DFT results

crystal  symmetry  case  functional  remark  V/N [A^3/atom]  experiment
B32 LiIn  -  -  r²SCAN  -  20  volume = 19.53 Å³/atom (diffraction)
Sc$_{2}$HfO$_{5}$  Cmc2$_{1}$  -1.2% [100] uniaxial strain  WC  -  13  -
Cs4FeO3  P-1  -  PBE+U  -  28  -
Sn  P6$_{3}$/mmc  -  PBEsol  -  35  Sn (I41/amd): volume = 27.06 Å³/atom (298 K, diffraction)
MnFe3  R-3m  -  PBEsol  -  11  -
TlMnF$_{4}$  P$\bar{4}$3m  -  PBEsol  -  21  -
ordered Zr$_{0.5}$Hf$_{0.5}$TaN$_{2}$  Cmmm  at 3 GPa  PBE  -  11  -
Lu2PN  P4/mmm  -  PBE  -  18  -
ordered In$_{0.75}$Al$_{0.25}$P$_{0.25}$As$_{0.75}$  P3m1  -  LDA  -  25  -
AlBN$_{2}$  Pmm2  at 3 GPa  rev-vdW-DF2  -  11  -
MoSSe  P$\bar{3}$m1  -  GFN1-xTB (tight binding)  doubtful: it relaxed to a cell whose proportions differ from the given one's by over 8%  19  -
ordered In$_{0.25}$Ga$_{0.75}$P  R3m  -  GFN1-xTB (tight binding)  -  23  -
W3MoS2Se6  P3m1  -  rev-vdW-DF2  -  20  -
LuYSn$_{6}$  P4/mmm  -  r²SCAN  -  26  -
ordered Sn$_{0.25}$Si$_{0.25}$Ge$_{0.5}$  P3m1  P3m1 ordered phase, 17% dissimilar pairs  GFN1-xTB (tight binding)  -  26  -
La$_{2}$CH$_{2}$  I$\bar{4}$m2  at 6 GPa  r²SCAN  -  22  -